As measured, unstrained ZrN (Fm-3m) has an electron–phonon coupling constant of 0.67. As measured, unstrained ZrN (NaCl type, Fm-3m) has a resistivity of 13.6 μΩ cm (298 K). As measured, unstrained ZrN (cubic (A1), Fm-3m) has a resistivity of 13.6 μΩ cm.
Task: estimate the r²SCAN result for rock-salt ZrN in #225 (-2.4% uniaxial strain parallel to [001]).
Answer: resistivity from phonons at 300 K (in the basal plane) 15.29 μΩ cm, resistivity from phonons at 300 K (along c) 11.30 μΩ cm, electron-phonon coupling constant λ 0.837 and electrons' mean free path at 300 K 5.001 nm

Q: What does r²SCAN give for ZrVNb2N4 in #156?
A: The resistivity from phonons at 300 K (in the basal plane) is 28.89 μΩ cm, the resistivity from phonons at 300 K (along c) is 225.8 μΩ cm, the electron-phonon coupling constant λ is 0.263 and the electrons' mean free path at 300 K is 7.838 nm.

When unstrained ZnAg (phase not stated) is measured, the resistivity is 6.2 μΩ cm (298 K).
Task: estimate the GGA-PBEsol result for ZnAg in #166 (same cell size and shape as AuAg).
Answer: resistivity from phonons at 300 K (in the basal plane) 8.606 μΩ cm, resistivity from phonons at 300 K (along c) 7.258 μΩ cm, electron-phonon coupling constant λ 0.562 and electrons' mean free path at 300 K 11.54 nm

Q: What does r²SCAN give for Zr2TiC3 in #139?
A: The resistivity from phonons at 300 K (in the basal plane) is 30.31 μΩ cm, the resistivity from phonons at 300 K (along c) is 25.69 μΩ cm, the electron-phonon coupling constant λ is 0.247 and the electrons' mean free path at 300 K is 13.72 nm.

Q: What does r²SCAN give for Ba2Al4Si3Ge in #115?
A: The resistivity from phonons at 300 K (in the basal plane) is 14.88 μΩ cm, the resistivity from phonons at 300 K (along c) is 255.0 μΩ cm, the electron-phonon coupling constant λ is 0.557 and the electrons' mean free path at 300 K is 7.347 nm.

Task: estimate the GGA-PBEsol result for SrMgCu2Ga2 in #164 (same cell size and shape as SrMgAu2Ga2).
Answer: resistivity from phonons at 300 K (in the basal plane) 12.18 μΩ cm, resistivity from phonons at 300 K (along c) 97.14 μΩ cm, electron-phonon coupling constant λ 0.394 and electrons' mean free path at 300 K 8.886 nm

Task: estimate the r²SCAN result for NiRh2 in #139.
Answer: resistivity from phonons at 300 K (in the basal plane) 7.943 μΩ cm, resistivity from phonons at 300 K (along c) 7.736 μΩ cm, electron-phonon coupling constant λ 0.413 and electrons' mean free path at 300 K 5.341 nm

Q: What does r²SCAN give for MgLaCuGa2 in #119?
A: The resistivity from phonons at 300 K (in the basal plane) is 22.25 μΩ cm, the resistivity from phonons at 300 K (along c) is 17.96 μΩ cm, the electron-phonon coupling constant λ is 0.416 and the electrons' mean free path at 300 K is 7.875 nm.

Task: estimate the r²SCAN result for HfNbPd in P4/nmm.
Answer: resistivity from phonons at 300 K (in the basal plane) 24.73 μΩ cm, resistivity from phonons at 300 K (along c) 26.86 μΩ cm, electron-phonon coupling constant λ 0.433 and electrons' mean free path at 300 K 5.630 nm

Q: What does r²SCAN give for IrPt in #166 (same cell size and shape as IrRh)?
A: The resistivity from phonons at 300 K (in the basal plane) is 7.275 μΩ cm, the resistivity from phonons at 300 K (along c) is 6.136 μΩ cm, the electron-phonon coupling constant λ is 0.435 and the electrons' mean free path at 300 K is 6.692 nm.

Task: estimate the r²SCAN result for Hf4RhGa in #123.
Answer: resistivity from phonons at 300 K (in the basal plane) 19.55 μΩ cm, resistivity from phonons at 300 K (along c) 49.09 μΩ cm, electron-phonon coupling constant λ 0.387 and electrons' mean free path at 300 K 6.086 nm

Q: What does r²SCAN give for cubic Laves phase ZrCo2 (-0.8% uniaxial strain parallel to [001])?
A: The resistivity from phonons at 300 K (in the basal plane) is 44.92 μΩ cm, the resistivity from phonons at 300 K (along c) is 45.36 μΩ cm, the electron-phonon coupling constant λ is 0.557 and the electrons' mean free path at 300 K is 2.074 nm.

Q: What does r²SCAN give for ZrNiSb in P63mc (on the lattice of TiNiSb)?
A: The resistivity from phonons at 300 K (in the basal plane) is 114.6 μΩ cm, the resistivity from phonons at 300 K (along c) is 18.19 μΩ cm, the electron-phonon coupling constant λ is 0.266 and the electrons' mean free path at 300 K is 6.746 nm.

Q: What does GGA-PBEsol give for MgRh2B2 in #139 (same cell size and shape as MgCo2B2)?
A: The resistivity from phonons at 300 K (in the basal plane) is 5.950 μΩ cm, the resistivity from phonons at 300 K (along c) is 12.27 μΩ cm, the electron-phonon coupling constant λ is 0.169 and the electrons' mean free path at 300 K is 24.27 nm.

As measured, V2CGe (P63/mmc) at ambient pressure has a resistivity of 21 μΩ cm (295 K) and a resistivity of 36 μΩ cm (300 K).
Task: estimate the r²SCAN result for V2CGe in P63/mmc (at 3 GPa).
Answer: resistivity from phonons at 300 K (in the basal plane) 26.82 μΩ cm, resistivity from phonons at 300 K (along c) 27.88 μΩ cm, electron-phonon coupling constant λ 0.464 and electrons' mean free path at 300 K 4.849 nm

Task: estimate the r²SCAN result for YScZnAg in #99 (remark: doubtful).
Answer: resistivity from phonons at 300 K (in the basal plane) 33.06 μΩ cm, electron-phonon coupling constant λ 0.391 and electrons' mean free path at 300 K 3.992 nm

Task: estimate the r²SCAN result for CaAuCuGe2 in #119.
Answer: resistivity from phonons at 300 K (in the basal plane) 21.50 μΩ cm, resistivity from phonons at 300 K (along c) 11.98 μΩ cm, electron-phonon coupling constant λ 0.480 and electrons' mean free path at 300 K 8.324 nm

Q: What does r²SCAN give for SrZnPd2Ga in #119?
A: The resistivity from phonons at 300 K (in the basal plane) is 12.03 μΩ cm, the resistivity from phonons at 300 K (along c) is 26.92 μΩ cm, the electron-phonon coupling constant λ is 0.400 and the electrons' mean free path at 300 K is 9.242 nm.

Q: What does r²SCAN give for EuGe2-type BaSi2 (+0.75% equibiaxial strain in (0001))?
A: The resistivity from phonons at 300 K (in the basal plane) is 28.17 μΩ cm, the resistivity from phonons at 300 K (along c) is 51.60 μΩ cm, the electron-phonon coupling constant λ is 0.361 and the electrons' mean free path at 300 K is 8.769 nm.

Task: estimate the r²SCAN result for V3WAl2C2 in #156.
Answer: resistivity from phonons at 300 K (in the basal plane) 14.93 μΩ cm and electrons' mean free path at 300 K 6.827 nm

When unstrained HfN (Fm-3m) is measured, the resistivity is 33 μΩ cm (295 K, handbook value). When unstrained HfN (cubic, Fm-3m) is measured, the resistivity is 33 μΩ cm (298 K).
Task: estimate the r²SCAN result for rock-salt HfN in Fm-3m (+1.6% uniaxial strain along [111], other dimensions held).
Answer: resistivity from phonons at 300 K (in the basal plane) 17.31 μΩ cm, resistivity from phonons at 300 K (along c) 16.81 μΩ cm, electron-phonon coupling constant λ 1.007 and electrons' mean free path at 300 K 4.021 nm

Q: What does r²SCAN give for ZrIr2Zn in P4/mmm?
A: The resistivity from phonons at 300 K (in the basal plane) is 11.54 μΩ cm, the resistivity from phonons at 300 K (along c) is 7.397 μΩ cm, the electron-phonon coupling constant λ is 0.139 and the electrons' mean free path at 300 K is 24.35 nm.

Task: estimate the r²SCAN result for Ti4GaC2As in #187.
Answer: resistivity from phonons at 300 K (in the basal plane) 29.17 μΩ cm, resistivity from phonons at 300 K (along c) 49.58 μΩ cm, electron-phonon coupling constant λ 0.472 and electrons' mean free path at 300 K 4.706 nm

Q: What does r²SCAN give for Lu3N2 in #164?
A: The resistivity from phonons at 300 K (in the basal plane) is 19.32 μΩ cm, the resistivity from phonons at 300 K (along c) is 96.17 μΩ cm, the electron-phonon coupling constant λ is 0.267 and the electrons' mean free path at 300 K is 8.576 nm.